Calculated properties

Q: What does r2SCAN+U give for CrTi(BO3)2 (100) (R-3) (on: cation)?
A: The H2O adsorption energy at a metal or metalloid cation site is -0.76 eV, the NH3 adsorption energy at a metal or metalloid cation site is -1.27 eV and the H2O adsorption energy minus NH3 adsorption energy on a metal/metalloid cation is 0.51 eV.

Task: estimate the DD-RSH-CAM result for titanium nitride fluoride (Pmmn).
Answer: calculated DD-RSH-CAM E_g(min. direct) − E_g(fundamental) 0.00 eV

Task: estimate the DFT-r2SCAN result for NaHf4B6Bi2 (P-3m1).
Answer: bulk elastic modulus 74 GPa

Task: estimate the DFT-r2SCAN result for the (0001) surface of NaBC (P63/mmc) (remark: may be polar).
Answer: surface energy σ 1.77 J/m²

Task: estimate the DFT-r2SCAN result for the (021) surface of AgTaO3 (Pnma) (remark: perhaps lowered by a distortion).
Answer: surface energy σ 0.93 J/m²

Task: estimate the r2SCAN+U result for NiHf11O24 (P-1) (element: O).
Answer: surface V_O formation energy -0.16 eV

Task: estimate the r2SCAN+rVV10 result for ScZrBi2 (Pmma).
Answer: calculated density 8.48 g/cc, energy relative to competing phases 26 meV per atom, cohesive energy 4.48 eV atom⁻¹ and electronic DOS g(E_F) 0.47 per eV per atom

Task: estimate the DFT-r2SCAN result for TiV7O16 (Pm).
Answer: maximum local magnetic moment 0.82 μB, saturation magnetisation μ_0M_s 0.30 T, magnitude of the spin polarisation P at the Fermi energy 100 % and ferromagnetic stabilization energy relative to the lowest competing magnetic order 7 meV per magnetic atom

Task: estimate the DFT-r2SCAN result for the (110) surface of ZnAl3 (Pm-3m).
Answer: surface energy σ 0.96 J/m²

Task: estimate the HSEsol result for PbCu15Cd8GaSi7Te32 (P1).
Answer: average volume per atom 28.1 Å^3/atom

Task: estimate the DFT-r2SCAN result for LaMnSi (P4/nmm).
Answer: ΔE_f -0.61 eV atom⁻¹

Task: estimate the DFT-HSE06 result for AlSi12C12NH (P-3m1).
Answer: calculated smallest direct gap 2.37 eV

Q: What does r2SCAN+rVV10 give for NaGaTe2 (I4/mcm)?
A: The magnetization M is 0.00 μ_B/atom.

Task: estimate the DFT-r2SCAN result for Na2ZnGeO4 (Pc).
Answer: average volume per atom 13.2 Å^3/atom
In the lab, it shows a volume of 13.26 Å³/atom (diffraction).

Task: estimate the r2SCAN+rVV10 result for the (001) surface of K2MoO4 (C2/m).
Answer: surface energy σ 0.33 J/m²

Task: estimate the DFT-r2SCAN result for LaTa3O9 (102) (P21/m).
Answer: surface energy σ 1.00 J/m²

Q: What does DFT-r2SCAN give for Mg3Ni2 (001) (Cmmm) (non-spin-polarized)?
A: The surface energy σ is 0.87 J/m².

Task: estimate the DFT-r2SCAN result for AlTiO3F (P42/m).
Answer: average volume per atom 9.8 Å^3/atom

Q: What does DFT-HSE06 give for orthorhombic perovskite strontium hafnium oxide (Pnma)?
A: The magnetization M is 0.00 μ_B/atom.

Task: estimate the DFT-r2SCAN result for CoFeN2 (I-42d).
Answer: modulus of rigidity 51 GPa and Young modulus 136 GPa

Q: What does the study of adsorption in HSE06+D4 (starting from r2SCAN's structures) give for Cu2Zn3SiS6 (001) (C2) (slab: large)?
A: The adsorption energy E_ads of CO calculated using HSE06 with the D4 dispersion correction is -0.74 eV.

Task: estimate the r2SCAN+rVV10 result for interstitial Cu in Hg5In2Te8 (I-4m2).
Answer: ΔV_rel(Cu_i) 25.3 Å^3 and ΔM_tot of the cell on adding one Cu atom 0.00 μB

Q: What does DFT-r2SCAN give for LuTa4Re3Os2 (P4/mmm)?
A: The modulus of rigidity is 144 GPa and the Young modulus is 364 GPa.

Task: estimate the DFT-r2SCAN result for Yb2C (P-3m1) (remark: the magnetic order is undecided).
Answer: maximum local magnetic moment 0.38 μB, saturation magnetisation μ_0M_s 0.00 T, magnitude of the spin polarisation P at the Fermi energy 0.00 % and ferromagnetic stabilization energy relative to the lowest competing magnetic order -1 meV per magnetic atom